Calculated properties

PBE+rVV10L gives 4H-Ag(0001) surface (7.1 Å thick layer) an average DOS within approximately ±0.2 eV of the Fermi level of 0.301 states/eV per atom. SevenNet-0 (machine-learned potential) predicts that a neutral vacant sulfur site in PdSeS [Pca2_1] (24-atom supercell, elemental reference states) (remark: doubtful: it includes the strain energy of another functional's geometry) has a ΔE_f of 0.61 eV. DFT-PBEsol predicts that niobium carbide (Nb4C3) [R3m] has a mean atomic volume of 12.2 Å^3/atom. DFT-PBE predicts that a neutral vacant hafnium site in hafnium nitride (HfN) [I4/mmm] (32-atom supercell at +0.75% equibiaxial strain parallel to (001), N-rich growth conditions) has a ΔE_f of -1.52 eV. MS2 predicts that a neutral S vacancy in HgZnSSe [R3m] (28-atom cell, from the pure elements) (remark: doubtful: it includes the strain energy of another functional's geometry) has a ΔE_f of 1.82 eV. DFT-PBEsol gives a (11-20)-oriented film of Na2HCl (approximately 7 Å thick, {110} in cubic notation, with fluorine replacing the outermost chlorine) a height difference Δz between the highest and lowest atoms of 5.170 Å and a nearest-neighbor distance between a substituted site and the rest of the film of 2.264 Å. revPBE+D3(BJ) predicts that hcp Al [P63/mmc] has a mean atomic volume of 15.5 Å^3/atom. Measurements on Al (Fm-3m) find a volume of 16.60 Å³/atom (diffraction). DFT (r2SCAN) gives a neutral Sn vacancy (9-fold site) in SnPS3 [Pc] (40-atom cell) a mean outward NN displacement Δr around the defect of 0.044 Å and a maximum host-atom displacement of 1.036 Å. rVV10 gives a neutral selenium-on-tellurium antisite defect (site 1 of 3) in Mo2SeTe3 [P3m1] (24 atoms/cell) a mean outward NN displacement Δr around the defect of -0.044 Å and a maximum host-atom displacement of 0.044 Å. PET-MAD-S 1.6 (machine-learned potential) gives Ta2NbN3 [P-62c] (remark: without LO-TO splitting) a highest-frequency Γ mode without LO–TO splitting of 687 cm-1. DFT-PBE gives a neutral vacant strontium site in SrAu2 intermetallic [P6/mmm] (36 atoms/cell) a mean outward NN displacement Δr around the defect of 0.017 Å and a maximum host-atom displacement of 0.084 Å. r2SCAN+D4 predicts that Cu substituting for Zn in MgZnO2 [P4/mmm] (under -1.5% of biaxial strain in the (001) plane, 1 in 8) (remark: doubtful: it includes the strain energy of another functional's geometry) has a substitutional energy of 2.01 eV. DFT-PBE gives BiSeCl(010) surface [Pnma] (4.2 Å thick layer) an average nearest-neighbor distance of 2.595 Å, a slab thickness between the outermost nuclei of 2.245 Å and a shortest nearest-neighbor distance of 2.566 Å. DFT (r2SCAN) gives Ta2WNb2MoC3N3 [Cm] a mean atomic volume of 10.6 Å^3/atom. DFT (LDA) gives TiAl2 intermetallic [I4_1/amd] an average DOS within approximately ±0.4 eV of the Fermi level of 0.447 states/eV per atom. revPBE gives a (100) film of MgAg3 (about 8 Å thick, with Ca for the outermost Mg) a calculated E_g of 0.00 eV.